Computed values

Within LDA, Cd2SeTe [P3m1] (-1% biaxial strain in the (11-20) plane) is found to have an E_strained − E_unstrained of 1.456 meV/atom and an average of the two in-plane principal stresses (tension taken as positive) of -0.680 GPa. GeO8Zr3 [No. 121] (+1% strain applied along the [110] axis) was studied in rigid-ion Morse (force field), where its mean atomic volume equals 11.1 Å^3/atom. Measurements on unstrained GeO8Zr3 (I-42m) find a volume of 10.91 Å³/atom (diffraction). HgSe2Zn [No. 166] was studied in PET-MAD-S 1.6 (machine-learned potential) (remark: without LO-TO splitting), where its highest-frequency Γ mode without LO–TO splitting equals 163 cm⁻¹. Within rigid-ion Morse (force field), O4SiSn [No. 44] (remark: without LO-TO splitting) is found to have a highest-frequency Γ mode without LO–TO splitting of 1025 cm⁻¹. BAs [P63/mmc] (-0.5% biaxial strain in the (0001) plane) was studied in rev-vdW-DF2, where its lowest optical-branch frequency at the BZ center (negative for an imaginary mode) equals 25.77 cm⁻¹. Within HSE06@PBE, marcasite-type ruthenium diphosphide (+1% strain applied along the [100] axis) is found to have a calculated E_g of 0.90 eV. Experimentally, unstrained RuP2 (Pnnm) has an optical gap of 0.8 eV (single crystal, 298 K, contains 0.85 wt% Sn from flux, optical absorption edge). Within B3LYP, Cd2STe [No. 156] ((0001) in-plane biaxial strain of +2%) is found to have a calculated E_g of 1.17 eV. Cd2F6Sr [No. 164] (in the SrCa2F6 lattice) was studied in SevenNet-l3i5 (machine-learned potential), where its bulk modulus equals 82 GPa. Al5As4GaSb2 [No. 1] ((100) in-plane biaxial strain of -2%) was studied in LDA, where its directionally averaged hole effective mass (harmonic mean) equals 0.171 m₀. AuSn2In2 [C222] was studied in r²SCAN, where its density of electronic states g(E) within roughly 0.2 eV on either side of the Fermi level equals 0.354 states/eV per atom. wurtzite BP [P63mc] was studied in PBE, where its mean atomic volume equals 11.8 Å^3/atom. Experimentally, BP (F-43m) has a volume of 11.68 Å³/atom (diffraction). B4N3P [No. 25] was studied in PBE+D3(BJ) (remark: without LO-TO splitting), where its highest-frequency Γ mode without LO–TO splitting equals 1531 cm⁻¹. Within PBE, LuYO3 [P3m1] (remark: without LO-TO splitting) is found to have a highest-frequency Γ mode without LO–TO splitting of 503 cm⁻¹. A15 V3Pb [Pm-3n] was studied in r²SCAN (remark: doubtful: it includes the strain energy of another functional's geometry), where its formation energy from the elements equals 0.18 eV atom⁻¹. Within PBE, NaO4W2 [No. 227] (remark: doubtful: it includes the strain energy of another functional's geometry) is found to have a formation energy from the elements of -1.40 eV atom⁻¹. Cl6PbSi [No. 5] was studied in MACE-MPA-0+D3(BJ) (machine-learned potential) (remark: without LO-TO splitting), where its highest-frequency Γ mode without LO–TO splitting equals 374 cm⁻¹.